Simulation summary

1. NbBiO₅ in P4/n, #85: hybrid DFT (HSE06) calculated band gap 1.8 eV
2. Hg₆S₂SeTe₃ in P3m1, #156: M06-2X calculated band gap 1.7 eV
3. NaBO₂ in Cmc2₁, #36, -3% uniaxial strain along [010]: hybrid DFT (HSE06) calculated band gap 5.8 eV
4. LaMoN₃ in Pmc2₁, #26: LAK calculated band gap 1.6 eV
5. In4GaPSb4 in R3m: hybrid DFT (HSE06) calculated band gap 0.0 eV
6. GeS₂ in Fdd2, #43: hybrid DFT (HSE06) calculated band gap 3.5 eV [observed: GeS2 (amorphous, glass): optical gap = 3.2 eV (approximate)]
7. In₂AlGaN₃As in Pm, #6: DFT (LDA) calculated band gap 0.0 eV
8. Hf₃MoN₄ in Pmm2, #25: WC calculated band gap 0.0 eV
9. beta-cristobalite SiO₂ in I4̄2d, #122, +4.5% shear strain between [110] and [001]: GW (G0W0@PBEsol) calculated band gap 8.7 eV [observed: unstrained SiO2 (phase not stated): band gap = 9.0 eV (300 K)]
10. alpha-CuGaO₂: hybrid DFT (HSE06) calculated band gap 2.4 eV [observed: band gap = 2.55 eV (powder, optical absorption)]
11. 2H-MoTe₂ in P6₃/mmc, #194, +2% uniaxial strain along [0001], other dimensions held: DD-r2SCANH calculated band gap 1.2 eV [observed: unstrained MoTe2 (P63/mmc): band gap = 1.0 eV (indirect, bulk)]
12. NaLiBe₂Sb₂ in P3̄m1, #164, +3.6% uniaxial strain along [11-20]: GW (G0W0@HSE06) calculated band gap 1.4 eV
13. Li₂Ga in Cmcm, #63, +1% uniaxial strain along [010]: hybrid DFT (HSE06) calculated band gap 0.0 eV
14. ZrAgAl2 in P4/mmm: HISS calculated band gap 0.0 eV
15. In₂SbBi in I4̄2d, #122: PBEsol+D3(BJ) calculated band gap 0.0 eV
16. Pd2PtAu in P4/mmm: hybrid DFT (HSE06) calculated band gap 0.0 eV